{"formula": "w-BN", "sg": "P63mc", "case": "+1% uniaxial strain along [0001]", "observed": "unstrained BN (hexagonal, P63/mmc): highest zone-centre phonon = 1370 cm⁻¹ (Lorentz oscillator parameters from literature infrared data)", "xc": "PBEsol", "remark": "without LO-TO splitting", "ω_max(Γ) [cm-1]": 1109}
{"formula": "cubic perovskite strontium titanium trioxide", "observed": "highest zone-centre phonon = 546 cm⁻¹ (cubic perovskite, earlier experimental reports)", "xc": "PBE", "remark": "without LO-TO splitting", "ω_max(Γ) [cm-1]": 509}